We ran r2SCAN meta-GGA on Pr<sub>2</sub>Co<sub>12</sub>P<sub>7</sub> (P-6, no. 174) (remark: 4f moments left out) and found that its max. atomic moment is 1.45 μ_B, its magnetisation μ<sub>0M</sub> is 0.42 T, its Fermi-level spin polarization magnitude is 75 % and its E(lowest non-FM order) − E(FM) is 22 meV per magnetic atom.
When Ca<sub>2</sub>NiAg (C2/m, no. 12) is calculated with r2SCAN meta-GGA (remark: the magnetic order is undecided), the max. atomic moment is 0.20 μ_B, the magnetisation μ<sub>0M</sub> is 0.01 T, the Fermi-level spin polarization magnitude is 13 % and the E(lowest non-FM order) − E(FM) is 0.0 meV per magnetic atom.
We ran r2SCAN+rVV10 on La2NiSnS6 (P21/c) and found that its max. atomic moment is 1.37 μ_B, its magnetisation μ<sub>0M</sub> is 0.00 T and its E(lowest non-FM order) − E(FM) is -27 meV per magnetic atom.
We ran r2SCAN meta-GGA on hexagonal Sc<sub>3</sub>In and found that its max. atomic moment is 0.46 μ_B, its magnetisation μ<sub>0M</sub> is 0.24 T, its Fermi-level spin polarization magnitude is 80 % and its E(lowest non-FM order) − E(FM) is 12 meV per magnetic atom. When Sc3In (P63/mmc) is measured, the ordered moment is 0.045 μB (for Sc, zero-field magnetization extrapolated to T = 0) and the saturation moment per atom is 0.045 μB (hexagonal).
We ran r2SCAN meta-GGA on V<sub>3</sub>O<sub>4</sub> (P2/c, no. 13) and found that its max. atomic moment is 1.71 μ_B, its magnetisation μ<sub>0M</sub> is 0.00 T and its E(lowest non-FM order) − E(FM) is -152 meV per magnetic atom.
We ran r2SCAN+rVV10 on Co<sub>2</sub>FeRuS<sub>5</sub> (C2/m, no. 12) and found that its max. atomic moment is 2.65 μ_B, its magnetisation μ<sub>0M</sub> is 0.00 T and its Fermi-level spin polarization magnitude is 0.00 %.
When Mn<sub>5</sub>Ni<sub>5</sub>Ga<sub>2</sub> (Amm2, no. 38) is calculated with r2SCAN meta-GGA (remark: the magnetic order is undecided), the max. atomic moment is 4.02 μ_B, the magnetisation μ<sub>0M</sub> is 0.32 T, the Fermi-level spin polarization magnitude is 8 % and the E(lowest non-FM order) − E(FM) is -40 meV per magnetic atom.
When TiRhCu<sub>2</sub>O<sub>6</sub> (P2<sub>1</sub>) is calculated with r2SCAN meta-GGA, the max. atomic moment is 0.56 μ_B, the magnetisation μ<sub>0M</sub> is 0.00 T, the Fermi-level spin polarization magnitude is 0.00 % and the E(lowest non-FM order) − E(FM) is -48 meV per magnetic atom.
We ran r2SCAN meta-GGA on TiNbVAl (F-43m, no. 216) and found that its max. atomic moment is 2.10 μ_B, its magnetisation μ<sub>0M</sub> is 0.18 T and its Fermi-level spin polarization magnitude is 99 %.
When CuCd<sub>4</sub>O<sub>5</sub> (P-1, no. 2) is calculated with r2SCAN+U, the max. atomic moment is 0.67 μ_B, the magnetisation μ<sub>0M</sub> is 0.00 T and the E(lowest non-FM order) − E(FM) is -1 meV per magnetic atom.
When Mn<sub>2</sub>VTe<sub>5</sub> (P-1, no. 2) is calculated with r2SCAN+rVV10, the max. atomic moment is 4.05 μ_B, the magnetisation μ<sub>0M</sub> is 0.51 T, the Fermi-level spin polarization magnitude is 81 % and the E(lowest non-FM order) − E(FM) is 35 meV per magnetic atom.
We ran r2SCAN meta-GGA on Mn<sub>4</sub>CuZnGa<sub>2</sub> (R-3m, no. 166) (remark: the magnetic order is undecided) and found that its max. atomic moment is 3.72 μ_B, its magnetisation μ<sub>0M</sub> is 0.00 T, its Fermi-level spin polarization magnitude is 0.00 % and its E(lowest non-FM order) − E(FM) is -2 meV per magnetic atom.
When Sr<sub>2</sub>LaO<sub>3</sub> (P6<sub>3</sub>/mmc, no. 194) is calculated with r2SCAN meta-GGA, the max. atomic moment is 0.25 μ_B, the magnetisation μ<sub>0M</sub> is 0.00 T and the E(lowest non-FM order) − E(FM) is -8 meV per magnetic atom.
When PtSeO5 (P-1) is calculated with r2SCAN+rVV10, the max. atomic moment is 0.31 μ_B, the magnetisation μ<sub>0M</sub> is 0.00 T and the E(lowest non-FM order) − E(FM) is -1 meV per magnetic atom.
When IrHfAg<sub>2</sub>O<sub>5</sub> (C2/m) is calculated with r2SCAN meta-GGA, the max. atomic moment is 0.59 μ_B, the magnetisation μ<sub>0M</sub> is 0.00 T, the Fermi-level spin polarization magnitude is 0.00 % and the E(lowest non-FM order) − E(FM) is -27 meV per magnetic atom.
We ran r2SCAN+U on La<sub>5</sub>Ti<sub>4</sub>OsO<sub>18</sub> (R3, no. 146) and found that its max. atomic moment is 1.24 μ_B, its magnetisation μ<sub>0M</sub> is 0.00 T and its E(lowest non-FM order) − E(FM) is -58.4 meV per magnetic atom.